Computed values

In the lab, NaCl (Fm-3m) shows a volume of 22.42 Å³/atom (295 K, diffraction). In the lab, NaCl (phase not stated) shows a formation enthalpy of -411 kJ/mol, or -2.13 eV/atom (from Born-Haber cycle sum). NaCl (space group R3m) was studied in the learned potential PET-MAD, at its own relaxed structure and not DFT's, where its MLIP-relaxed volume equals 33.93 Å³ per atom, its MLFF-predicted E_form after MLFF relaxation equals -2.008 eV/atom and its machine-learned force field energy above the hull of competing phases at MLFF-optimised geometries equals 95 meV atom⁻¹. Within the learned potential PET-OMat, at its own relaxed structure and not DFT's, Tb2NiGeSb3 (space group P-4m2) is found to have a MLIP-relaxed volume of 23.96 Å³ per atom, a MLFF-predicted E_form after MLFF relaxation of -0.682 eV/atom and a machine-learned force field energy above the hull of competing phases at MLFF-optimised geometries of 59 meV atom⁻¹. Within the learned potential PET-MAD, at its own relaxed structure and not DFT's, Rh2IrZn5 (space group Imma) is found to have a MLIP-relaxed volume of 13.53 Å³ per atom, a MLFF-predicted E_form after MLFF relaxation of -0.392 eV/atom and a machine-learned force field energy above the hull of competing phases at MLFF-optimised geometries of 21 meV atom⁻¹. Mn3Pd3As2 (space group P-62m) was studied in the learned potential PET-OMATPES, at its own relaxed structure and not DFT's, where its MLIP-relaxed volume equals 16.11 Å³ per atom, its MLFF-predicted E_form after MLFF relaxation equals -0.450 eV/atom and its machine-learned force field energy above the hull of competing phases at MLFF-optimised geometries equals 69 meV atom⁻¹. In experiments on Ni2V2O7 (P21/c), the volume is 11.33 Å³/atom (diffraction). Within the learned potential PET-OMATPES, at its own relaxed structure and not DFT's, Ni2V2O7 (space group P-1) is found to have a MLIP-relaxed volume of 10.53 Å³ per atom, a MLFF-predicted E_form after MLFF relaxation of -1.884 eV/atom and a machine-learned force field energy above the hull of competing phases at MLFF-optimised geometries of 88 meV atom⁻¹. Within the learned potential PET-MAD, at its own relaxed structure and not DFT's, Sr2MgZr2O7 (space group Cmc21) is found to have a MLIP-relaxed volume of 13.70 Å³ per atom, a MLFF-predicted E_form after MLFF relaxation of -3.333 eV/atom and a machine-learned force field energy above the hull of competing phases at MLFF-optimised geometries of 173 meV atom⁻¹. Mn2Pb15S3 (space group R-3m) was studied in the learned potential PET-OMATPES, at its own relaxed structure and not DFT's, where its MLIP-relaxed volume equals 27.90 Å³ per atom, its MLFF-predicted E_form after MLFF relaxation equals -0.250 eV/atom and its machine-learned force field energy above the hull of competing phases at MLFF-optimised geometries equals 31 meV atom⁻¹. Within the learned potential PET-MAD, at its own relaxed structure and not DFT's, SrRuRhZn3 (space group P6/mmm) is found to have a MLIP-relaxed volume of 17.66 Å³ per atom, a MLFF-predicted E_form after MLFF relaxation of -0.256 eV/atom and a machine-learned force field energy above the hull of competing phases at MLFF-optimised geometries of 87 meV atom⁻¹. K2CuSi2O6 (space group I-42m) was studied in the learned potential PET-MAD, at its own relaxed structure and not DFT's, where its MLIP-relaxed volume equals 14.00 Å³ per atom, its MLFF-predicted E_form after MLFF relaxation equals -2.336 eV/atom and its machine-learned force field energy above the hull of competing phases at MLFF-optimised geometries equals 45 meV atom⁻¹. When Sn2BF7 (P21/c) is measured, the volume is 16.80 Å³/atom (diffraction). Within the learned potential PET-MAD, at its own relaxed structure and not DFT's, Sn2BF7 (space group Cm) is found to have a MLIP-relaxed volume of 16.49 Å³ per atom, a MLFF-predicted E_form after MLFF relaxation of -2.700 eV/atom and a machine-learned force field energy above the hull of competing phases at MLFF-optimised geometries of 13 meV atom⁻¹. Na2Rh2Sn (space group P-3m1) was studied in the learned potential PET-MAD, at its own relaxed structure and not DFT's, where its MLIP-relaxed volume equals 21.33 Å³ per atom, its MLFF-predicted E_form after MLFF relaxation equals -0.085 eV/atom and its machine-learned force field energy above the hull of competing phases at MLFF-optimised geometries equals 166 meV atom⁻¹. Within the learned potential PET-OMATPES, at its own relaxed structure and not DFT's, U2RhBi2 (space group Pn-3m) is found to have a MLIP-relaxed volume of 29.08 Å³ per atom, a MLFF-predicted E_form after MLFF relaxation of -0.408 eV/atom and a machine-learned force field energy above the hull of competing phases at MLFF-optimised geometries of 44 meV atom⁻¹. Within the learned potential PET-MAD, at its own relaxed structure and not DFT's, KCuHg3S4 (space group Cm) is found to have a MLIP-relaxed volume of 24.45 Å³ per atom, a MLFF-predicted E_form after MLFF relaxation of -0.433 eV/atom and a machine-learned force field energy above the hull of competing phases at MLFF-optimised geometries of 44 meV atom⁻¹. Within the learned potential PET-OMATPES, at its own relaxed structure and not DFT's, BeCoSiO4 (space group I-4) is found to have a MLIP-relaxed volume of 10.22 Å³ per atom, a MLFF-predicted E_form after MLFF relaxation of -2.421 eV/atom and a machine-learned force field energy above the hull of competing phases at MLFF-optimised geometries of 60 meV atom⁻¹. Within the learned potential PET-OMATPES, at its own relaxed structure and not DFT's, GdN3H6 (space group R-3c) is found to have a MLIP-relaxed volume of 9.23 Å³ per atom, a MLFF-predicted E_form after MLFF relaxation of -0.631 eV/atom and a machine-learned force field energy above the hull of competing phases at MLFF-optimised geometries of -5 meV atom⁻¹. Within the learned potential PET-OMATPES, at its own relaxed structure and not DFT's, Zr2CoB3 (space group Cmmm) is found to have a MLIP-relaxed volume of 11.88 Å³ per atom, a MLFF-predicted E_form after MLFF relaxation of -0.675 eV/atom and a machine-learned force field energy above the hull of competing phases at MLFF-optimised geometries of 197 meV atom⁻¹. Within the learned potential PET-MAD, at its own relaxed structure and not DFT's, LiZrTiRe (space group F-43m) is found to have a MLIP-relaxed volume of 16.41 Å³ per atom, a MLFF-predicted E_form after MLFF relaxation of -0.157 eV/atom and a machine-learned force field energy above the hull of competing phases at MLFF-optimised geometries of 111 meV atom⁻¹. Cs2CuC2N4 (space group R-3m) was studied in the learned potential PET-MAD, at its own relaxed structure and not DFT's, where its MLIP-relaxed volume equals 20.34 Å³ per atom, its MLFF-predicted E_form after MLFF relaxation equals -0.083 eV/atom and its machine-learned force field energy above the hull of competing phases at MLFF-optimised geometries equals 241 meV atom⁻¹. Ba3Fe4Ni2Sb6 (space group C2/m) was studied in the learned potential PET-OMATPES, at its own relaxed structure and not DFT's, where its MLIP-relaxed volume equals 24.45 Å³ per atom, its MLFF-predicted E_form after MLFF relaxation equals -0.421 eV/atom and its machine-learned force field energy above the hull of competing phases at MLFF-optimised geometries equals 183 meV atom⁻¹. Within the learned potential PET-MAD, at its own relaxed structure and not DFT's, Rh2TiRuTe6 (space group P-31c) is found to have a MLIP-relaxed volume of 23.81 Å³ per atom, a MLFF-predicted E_form after MLFF relaxation of -0.535 eV/atom and a machine-learned force field energy above the hull of competing phases at MLFF-optimised geometries of 18 meV atom⁻¹. Within the learned potential PET-OMATPES, at its own relaxed structure and not DFT's, Pb2FeCl2F4 (space group I4/mmm) is found to have a MLIP-relaxed volume of 18.60 Å³ per atom, a MLFF-predicted E_form after MLFF relaxation of -2.064 eV/atom and a machine-learned force field energy above the hull of competing phases at MLFF-optimised geometries of 79 meV atom⁻¹. EuTi2NbN4 (space group P63/mmc) was studied in the learned potential PET-OMATPES, at its own relaxed structure and not DFT's, where its MLIP-relaxed volume equals 11.11 Å³ per atom, its MLFF-predicted E_form after MLFF relaxation equals -1.561 eV/atom and its machine-learned force field energy above the hull of competing phases at MLFF-optimised geometries equals 52 meV atom⁻¹. Mn2PtAl2 (space group I4/mmm) was studied in the learned potential PET-OMATPES, at its own relaxed structure and not DFT's, where its MLIP-relaxed volume equals 14.57 Å³ per atom, its MLFF-predicted E_form after MLFF relaxation equals -0.572 eV/atom and its machine-learned force field energy above the hull of competing phases at MLFF-optimised geometries equals 119 meV atom⁻¹. SrMnIrO6 (space group P-31c) was studied in the learned potential PET-OMATPES, at its own relaxed structure and not DFT's, where its MLIP-relaxed volume equals 13.32 Å³ per atom, its MLFF-predicted E_form after MLFF relaxation equals -1.757 eV/atom and its machine-learned force field energy above the hull of competing phases at MLFF-optimised geometries equals -9 meV atom⁻¹.